orthorhombic ordered Mg0.5Zn0.5Te [Pmc2_1] / HSE06 hybrid DFT / computed band-gap energy 2.52 eV
monoclinic ordered Mg0.4Cd0.2Hg0.2Zn0.2Se [Cm] / rMS-RPBEl (remark: doubtful: it includes the strain energy of another functional's geometry) / formation enthalpy -0.75 eV atom⁻¹
stannite-type Cu2ZnSiTe4, +2.4% biaxial strain in the (100) plane, other dimensions held / PET-OMat-S+D3(BJ) (machine-learned potential) (remark: without LO-TO splitting) / ω_max(Γ) 335 cm⁻¹
rhombohedral MnFe2Pt [R-3m] / DFT (PBEsol) (remark: not the ground state) / formation enthalpy 0.16 eV atom⁻¹
tetragonal HfTi2GaB [P4/mmm] / r2SCAN meta-GGA (remark: without LO-TO splitting) / ω_max(Γ) 697 cm⁻¹
trigonal ordered In0.5Ga0.5As0.5Sb0.5 [P3m1] / DFT (PBEsol) (remark: without LO-TO splitting) / ω_max(Γ) 217 cm⁻¹
monoclinic Sn3PbS3Se [Cm] / HSE06 hybrid DFT / computed band-gap energy 0.39 eV
monoclinic CaClI [C2/m], at 2 GPa / HSE06+D3 / distance from iodine to the furthest atom in its first coordination sphere 3.099 angstrom / dilatation ΔV/V -11.39 %
monoclinic In4AlGaP2As4 [Cm] / HSE06 hybrid DFT (remark: without LO-TO splitting) / ω_max(Γ) 359 cm⁻¹
monoclinic Pb2PtSeS2 [C2/c] / HSE06 hybrid DFT / density of states within about 0.4 eV of the Fermi energy 0.247 states/eV per atom
hexagonal KAgTe [P6_3/mmc] / LAK / computed direct band gap 0.978 eV
hexagonal Ti2Si3 [P6_3/mmc] / OFR2 / density of states within about 0.2 eV of the Fermi energy 0.454 states/eV per atom
LiSnAs [P3m1] / r²SCAN+rVV10 / cell volume per atom 23.8 Å³/atom
TaNb4 [P-1] / MACE-MPA-0 (machine-learned potential) / cell volume per atom 18.3 Å³/atom
IrB [P-6m2] / r2SCAN meta-GGA / cell volume per atom 10.8 Å³/atom
orthorhombic Rb2ZnO2 [Ibam] / AM05 / cell volume per atom 19.1 Å³/atom [lab value: Rb2ZnO2 (P21/c): volume 21.15 Å³/atom (diffraction)]